DFT results

* cubic Eu2HfZrO6 (space group Fm-3m, cubic): DFT (PBE) largest atomic moment 6.84 μB, magnetisation 1.14 T, lead of parallel spins over the best other order 2 meV per magnetic atom
* defect pyrochlore sodium tantalate: HSE06 hybrid DFT calculated band gap 4.24 eV; vs experiment: NaTaO3 (orthorhombic, Pnma): band gap = 4.1 eV (direct)
* orthorhombic NbVP (space group Pnma, orthorhombic): r2SCAN meta-GGA volume 13.9 Å³ per atom
* Cu2GaSiPS3 (space group Pmn21): r2SCAN meta-GGA energy above competing phases 53 meV/atom
* hexagonal Zr6Sn2Si (space group P-62m, hexagonal): r2SCAN meta-GGA magnetic moment 0.00 μB per atom
* Nb3Br8 (space group P3m1): HSE06 hybrid DFT calculated band gap 1.18 eV; vs experiment: Nb3Br8 (layer-dimerized low-temperature phase, R-3m): optical gap = 0.37 eV (single crystal, FTIR transmission spectroscopy)
* Hg3Te2I2 (space group I213): r2SCAN+rVV10 volume 35.6 Å³ per atom; vs experiment: Hg3Te2I2 (C2/c): volume = 34.77 Å³/atom (diffraction)
* hexagonal IrBeAl (space group P-62m, hexagonal): DFT (PBE) formation energy -0.55 eV per atom